| Compound | Space group | System | experimental value | Functional | Remark | Result |
|---|---|---|---|---|---|---|
| L21 CrMn2Al | - | - | - | DFT (LDA) | - | average DOS within approximately ±0.2 eV of the Fermi level 0.832 states/eV per atom; ⟨v_F⟩ 2.397 10⁵ m/s; spin polarisation in the vicinity of the Fermi level -40.40 %; maximum site-projected spin moment 0.676 μ_B |
| tetragonal CoPt2Fe | No. 119 | - | - | DFT-PBEsol | - | average DOS within approximately ±0.2 eV of the Fermi level 0.898 states/eV per atom; ⟨v_F⟩ 2.985 10⁵ m/s; spin polarisation in the vicinity of the Fermi level -48.68 %; maximum site-projected spin moment 2.881 μ_B; direction-averaged Drude plasma frequency 5.000 eV; basal-plane Drude plasma energy ħω_p 4.858 eV |
| orthorhombic ordered Na0.75Li0.25Br0.25Cl0.75 | No. 46 | - | - | SevenNet-l3i5+D3(BJ) (machine-learned potential) | - | E_f -1.82 eV per atom |
| orthorhombic ordered W0.5Mo0.5Se3 | No. 38 | - | - | vdW-DF-cx | - | average volume per atom 23.9 Å3/atom |
| petedunnite (CaZnSi2O6) | No. 15 | +1.5% [100]/[010] shear strain | - | DFT (r2SCAN) | - | effective mass of electrons 0.42 m_0 |
| PbTiO2S | P4mm | - | - | hybrid DFT (HSE06) | - | calculated band-gap energy 1.46 eV |
| trigonal Ti3Mo3C2N4 | No. 156 | - | - | optB86b-vdW | - | E_f -0.93 eV per atom |
| tetragonal Cu2HgO4 | No. 141 | - | - | SevenNet-0 (machine-learned potential) | without LO-TO splitting | highest-frequency Γ mode without LO–TO splitting 515 cm⁻¹ |
| orthorhombic LiBiSCl2 | No. 63 | - | - | DFT (LDA) | doubtful: it includes the strain energy of another functional's geometry | E_f -1.25 eV per atom |
| tetragonal LaBiScAlO6 | No. 82 | - | - | DFT-PBE | doubtful | harmonic average of the effective mass of holes over crystal directions 1.294 m_0 |
| trigonal HfSnO2 | No. 150 | cell parameters taken from HfTiO2 | - | DFT-PBEsol | - | mean nearest-neighbour (NN) spacing 2.114 angstrom; average distance from the Sn site to its first coordination shell 2.165 angstrom |
| rhombohedral Al8P7N | No. 160 | - | - | MACE-MPA-0 (machine-learned potential) | without LO-TO splitting | highest-frequency Γ mode without LO–TO splitting 674 cm⁻¹ |
| wurtzite CdSe | P63mc | +0.5% uniaxial strain along [0001] | - | DFT (LDA) | - | total energy per atom referenced to zero strain 0.117 meV atom⁻¹; applied uniaxial stress (σ > 0 for tension) 0.324 GPa |
| Sn3Ge | C2/c | -3.6% biaxial strain in the (001) plane | - | MACE-MPA-0 (machine-learned potential) | - | total energy per atom referenced to zero strain 14.47 meV atom⁻¹; average in-plane stress (tensile positive) -2.523 GPa |
| monoclinic ordered In0.4Ga0.6P0.6As0.4 | No. 8 | (100) biaxial strain, ε = -0.75% | - | DFT (LDA) | - | calculated band-gap energy 0.32 eV |
| β-LiVAsO5 | - | - | volume 11.39 Å³/atom (diffraction) | SevenNet-0 (machine-learned potential) | - | average volume per atom 11.9 Å3/atom |